Simulation summary

Task: estimate the HSE06 result for Ba4BiAsO8 (space group Cmmm).
Answer: calculated E_g 2.6 eV

Q: What does PBEsol+D3(BJ) give for sphalerite zinc telluride (uniaxial strain ε = -1.2% along [001])?
A: The calculated E_g is 1.6 eV.
As measured, unstrained ZnTe (zinc blende, F-43m) has a band gap of 2.25 eV.

Task: estimate the PBEsol result for ZrAuCu4 (space group F-43m, #216).
Answer: calculated E_g 0.0 eV

Task: estimate the HSE06 result for epsilon-indium sulfide (under biaxial strain of -2% in the (11-20) plane).
Answer: calculated E_g 1.6 eV
In the lab, unstrained In2S3 (I41/amd) shows a band gap of 2.12 eV (powder, optical characterisation).

Q: What does HSE06 give for rock-salt InSe (space group Fm-3m) (+2.25% biaxial strain in the (001) plane)?
A: The calculated E_g is 0.0 eV.
As measured, unstrained InSe (phase not stated) has a band gap of 1.25 eV.

Task: estimate the HISS result for MnMgC2O6 (space group R-3, #148).
Answer: calculated E_g 6.7 eV

Task: estimate the DD-r²SCANH result for Zn3BiI3 (space group Pm, #6) (same cell size and shape as Zn3SbI3).
Answer: calculated E_g 1.5 eV

Task: estimate the PBE0 result for Cd4ZnS5 (space group I-4m2).
Answer: calculated E_g 2.9 eV

Task: estimate the HSE06+D3 result for Cu2TeBr6 (space group R-3) (-1.2% uniaxial strain along [1-100]).
Answer: calculated E_g 2.5 eV

Q: What does HSEsol give for AlRuGa (space group Cmcm, #63) (same cell size and shape as MgRuGa)?
A: The calculated E_g is 0.0 eV.

Q: What does PBEsol give for zirconium germanate (space group I41/amd, #141) (under biaxial strain of +1% in the (001) plane)?
A: The calculated E_g is 4.2 eV.

Q: What does r²SCAN give for Ti3Co2Ir3 (space group P-62m) (-2.4% uniaxial strain along [0001])?
A: The calculated E_g is 0.0 eV.

Task: estimate the HISS result for In2BiSbSe4 (space group P2/m).
Answer: calculated E_g 0.0 eV

Task: estimate the PBEsol result for lanthanum oxyselenide (space group I4/mmm, #139) ((001) in-plane biaxial strain of +1%, no out-of-plane cell relaxation).
Answer: calculated E_g 2.4 eV

Q: What does LDA give for W3Mo2C5 (space group P-6m2)?
A: The calculated E_g is 0.0 eV.

Q: What does HSE06 give for Ba2CrTaO6 (space group Fm-3m, #225) (remark: not the ground state)?
A: The calculated E_g is 3.9 eV.

Q: What does HSE06 give for ZrWSe2Te2 (space group P3m1)?
A: The calculated E_g is 0.0 eV.

Task: estimate the HSE06+D3(BJ) result for Bi2Sb2S2Te3Se (space group Cm).
Answer: calculated E_g 0.8 eV

Q: What does PBEsol give for RbAgAlF6 (space group C2, #5) (same cell size and shape as RbAgGaF6)?
A: The calculated E_g is 0.0 eV.

Q: What does sX-LDA give for AuSnSb (space group P213, #198)?
A: The calculated E_g is 0.0 eV.

Q: What does DD-RSH-CAM give for LiBGeO4 (space group I-4, #82)?
A: The calculated E_g is 9.3 eV.

Q: What does HSE06 give for CuPt3 (space group Pmmm, #47)?
A: The calculated E_g is 0.0 eV.

Task: estimate the HSE06 result for stannite BeCu2SnSe4 (space group I-42m, #121).
Answer: calculated E_g 0.6 eV

Task: estimate the SOGGA11-X result for LiBa4B3N6 (space group Im-3m, #229).
Answer: calculated E_g 5.0 eV